C8H5BrN2S (P-1): calculated and measured properties

Volume
- calculated, r2SCAN+rVV10: 11.62 Å³/atom
- measured: 12.42 Å³/atom (291 K, diffraction)